Simulation summary

When monoclinic Sr$_{2}$NdTaO$_{6}$ (P2$_{1}$/c) is calculated with r2SCAN meta-GGA, the average volume per atom is 15 Å^3/atom. Experiment gives it a volume of 14.67 Å³/atom (diffraction).